{"formula": "Mg3HgZn2S6", "sg": "No. 1", "case": "Cm order with 33% unlike pairs", "xc": "DFT (PBEsol)", "volume [Å³ per atom]": 21.8}
{"formula": "gamma′-trinickel aluminide", "xc": "r2SCAN meta-GGA", "volume [Å³ per atom]": 11.0}
{"formula": "YCoAlGa", "sg": "No. 36", "xc": "DFT (PBEsol)", "volume [Å³ per atom]": 16.9}
{"formula": "FePt3", "sg": "I4/mmm", "case": "+0.75% biaxial strain in the (001) plane", "xc": "PET-OMat-S (machine-learned potential)", "volume [Å³ per atom]": 15.0, "lab value": "unstrained FePt3 (Pm-3m): volume 14.42 Å³/atom (diffraction)"}
{"formula": "FePt5", "sg": "No. 123", "xc": "MACE-MPA-0 (machine-learned potential)", "volume [Å³ per atom]": 15.2}
{"formula": "body-centered cubic aluminum", "xc": "r2SCAN meta-GGA", "volume [Å³ per atom]": 16.1, "lab value": "Al (Fm-3m): volume 16.41 Å³/atom (diffraction)"}
{"formula": "silicon carbide (SiC)", "sg": "No. 156", "case": "-1% uniaxial strain along [1-100]", "xc": "GFN1-xTB (tight binding)", "volume [Å³ per atom]": 11.2, "lab value": "unstrained SiC (R3m): volume 10.33 Å³/atom (diffraction)"}
{"formula": "Ge5SnS5Se", "sg": "No. 156", "case": "-1.5% biaxial strain in the (10-10) plane", "xc": "DFT (PBEsol)", "remark": "doubtful: the cells may differ in a second way, such as a distortion that only some of them made, so their differences needn't come from the stated change", "volume [Å³ per atom]": 20.3}